Computed values

Hf2PdNi3Al2 (space group P3m1), ε_[11-20] = -1.5%, uniaxial
functional: BEEF-vdW
density of states within about 0.2 eV of the Fermi energy: 0.595 states/eV per atom

V2Ir3Zn (space group P4/mmm)
functional: WC
density of states within about 0.2 eV of the Fermi energy: 0.886 states/eV per atom

TiNbCd8 (space group P4/m)
functional: HSE06
density of states within about 0.2 eV of the Fermi energy: 0.286 states/eV per atom
spin polarization ratio near the Fermi energy: -37.44 %
maximum local spin moment: 1.904 Bohr magnetons

L10 TiRh, (001) plane strained biaxially by +1%
functional: PBEsol
density of states within about 0.2 eV of the Fermi energy: 1.255 states/eV per atom
mean magnitude of the group velocity on the Fermi surface: 3.575 10⁵ m/s
direction-averaged in-plane stress σip (positive for tension): 1.723 GPa

AuAl8 (space group I4/mmm), (100) plane strained biaxially by +1.5%
functional: AM05
density of states within about 0.2 eV of the Fermi energy: 0.337 states/eV per atom
E_strain: 4.100 meV per atom
direction-averaged in-plane stress σip (positive for tension): 2.595 GPa

Au3Ag4 (space group Immm)
functional: r²SCAN
density of states within about 0.2 eV of the Fermi energy: 0.252 states/eV per atom

TaW5Nb (space group Fmm2)
functional: GAM
density of states within about 0.2 eV of the Fermi energy: 0.434 states/eV per atom

Au2CdGeSe2Te2 (space group Fmm2)
functional: SCAN
density of states within about 0.2 eV of the Fermi energy: 0.102 states/eV per atom

YPd6Sb (space group P4/mmm), ε_[001] = +1.2%, uniaxial
functional: OFR2
density of states within about 0.2 eV of the Fermi energy: 0.419 states/eV per atom

NiAu4 (space group Immm), constrained to the PdAu4 lattice
functional: r2SCAN+rVV10
density of states within about 0.2 eV of the Fermi energy: 0.588 states/eV per atom

Mn3Pt (space group Pm-3m), parallel (FM) spin order
functional: TM
remark: doubtful: the cell isn't fully relaxed
density of states within about 0.2 eV of the Fermi energy: 1.126 states/eV per atom
mean magnitude of the group velocity on the Fermi surface: 3.563 10⁵ m/s
spin polarization ratio near the Fermi energy: 13.41 %
maximum local spin moment: 0.942 Bohr magnetons
observed: Mn3Pt (Pm-3m): ordered moment = 3 μB (for Mn, give or take 0.3, at 77 K, by neutron diffraction, on a powder)

Ti5Nb4Al (space group P4/mmm), constrained to the Ti5W4Al lattice
functional: LDA
density of states within about 0.2 eV of the Fermi energy: 1.540 states/eV per atom